First-principles data

Within HSE06, corrected for spin-orbit coupling, half-Heusler MnNiSb is found to have an E_f of -0.44 eV/atom. Within PBE0, rutile NiF2 is found to have a shear modulus (isotropic average) of 46.6 GPa, an isotropic Young's modulus of 124 GPa, a ν (polycrystalline) of 0.327, an elastic constant C11 of 145 GPa, an elastic constant C12 of 106 GPa and an elastic constant C13 of 89.5 GPa. Experiment gives NiF2 (P42/mnm) a shear modulus of 45.9 GPa (rutile, 300 K, Hill average from single-crystal elastic constants, ultrasonic pulse), a Poisson's ratio of 0.331 (rutile, 300 K, Hill average from single-crystal elastic constants, ultrasonic pulse), a C11 of 145 GPa (300 K, ultrasonic pulse superposition), a C12 of 110.4 GPa (300 K, ultrasonic pulse superposition) and a C13 of 90.9 GPa (300 K, ultrasonic pulse superposition). Within BEEF-vdW, rock-salt SrS is found to have an average volume per atom of 28.2 Å³ per atom. Experimentally, it has a volume of 27.14 Å³/atom (diffraction). Within HSEsol, cerussite (PbCO3) is found to have a calculated VBM–CBM gap of 4.55 eV. Measurements on it find a band gap of 4.4 eV. Within DFT-HSE06, orthorhombic FeSi2 is found to have an a of 9.779 Å, a cell length b of 7.650 Å and a length of lattice vector c of 7.728 Å. When it is measured, a = 9.879, b = 7.799, c = 7.839 Å (on the paper's own axes). Within r²SCAN+D3, K2Ce(PO4)2 (I41/amd) is found to have an a of 6.842 Å and a length of lattice vector c of 17.633 Å. Experimentally, it has a = 7.032, c = 16.68 Å (diffraction). gamma-WO3 was studied in r²SCANh, where its calculated VBM–CBM gap equals 2.82 eV. In the lab, WO3 (P21/c) shows a band gap of 2.7 eV. chalcopyrite AgFeSe2 (I-42d) was studied in PBE+D3, where its m_spin(Fe) equals 2.99 μ_B.